{"formula": "ZrCuSiP", "sg": "#129", "case": "(1 0 0) surface, film 5.3 angstroms in thickness", "xc": "WC", "work function [eV]": 4.5}
{"formula": "GaB6As", "sg": "C2", "case": "neutral B vacancy (site 12 of 12), 32-atom cell, from the pure elements", "xc": "PBE", "formation energy E_f [eV]": 2.6}
{"formula": "Sc2AlInN4", "sg": "Cm", "xc": "PBEsol", "average volume per atom [Å³ per atom]": 11}
{"formula": "ordered InP0.5Sb0.5", "sg": "#160", "case": "(11-20) surface, film 4.4 angstroms in thickness", "xc": "PBE", "calculated band gap E_g [eV]": 1.4}
{"formula": "MnSnGe", "sg": "#129", "case": "(1 0 0) surface, film 8.6 angstroms in thickness", "xc": "WC", "remark": "not the ground state", "work function [eV]": 4.4}
{"formula": "orthorhombic NiGe", "xc": "PBE", "average volume per atom [Å³ per atom]": 14, "lab value": "volume 13.40 Å³/atom (diffraction)"}
{"formula": "ordered PbZr0.5Hf0.5O3", "sg": "#87", "xc": "PBEsol", "density [g/cm^3]": 9.397, "mean nearest-neighbor separation [Å]": 2.184, "unit-cell edge length a [Å]": 5.757, "cell length c [Å]": 8.318, "average nearest-neighbor distance around Pb (CN = 8) [Å]": 2.753}
{"formula": "ordered SnS1.75Se0.25", "sg": "#160", "case": "As atom occupying a S lattice site (As_S) (site 2 of 3), 1 of 14 replaced", "xc": "PBE+D3", "remark": "doubtful: it includes the strain energy of another functional's geometry", "substitution energy [eV]": 1.9}